Within PBEsol, Cd2Zn4S5Te (P3) (-1.5% equibiaxial strain in (0001)) is found to have a volume per atom of 21.8 A^3/atom.
Within PET-OMat-S (machine-learned potential), AgCu3In (P-1) is found to have a volume per atom of 15.3 A^3/atom.
Within mBEEF, InAl3Sb2As2 (R3m) (-1.5% equibiaxial strain in (0001)) is found to have a volume per atom of 26.7 A^3/atom.
Ti3TaAl2N2 (P-6m2) was studied in PBEsol, where its volume per atom equals 13.1 A^3/atom.
Ti2CN (C2/m) (+3% strain applied along the [100] axis) was studied in GFN1-xTB (tight binding), where its volume per atom equals 9.7 A^3/atom.
α-manganese sulfate was studied in PBEsol, where its volume per atom equals 12.0 A^3/atom. Experimentally, MnSO4 (Cmcm) has a volume of 12.09 Å³/atom (diffraction).
WMo2S2Se2Te2 (P3m1) (-2% biaxial strain in the (0001) plane) was studied in r2SCAN+D3(BJ), where its volume per atom equals 21.0 A^3/atom.
Within HSE06, orthorhombic dichromium boride (+4.5% strain applied along the [100] axis) is found to have a volume per atom of 9.3 A^3/atom. Experimentally, unstrained Cr2B (I4/mcm) has a volume of 9.67 Å³/atom (diffraction).
Within PBEsol, Ti4ZnRh (P4/nmm) is found to have a volume per atom of 15.3 A^3/atom.
Within PET-OMat-S (machine-learned potential), DyFe3B2 (P6/mmm) is found to have a volume per atom of 11.2 A^3/atom.
Within HSE06, Nb4Mo (R-3m) is found to have a volume per atom of 17.3 A^3/atom.
Within r²SCAN, Ag2CuIn3 (P3m1) is found to have a volume per atom of 20.1 A^3/atom.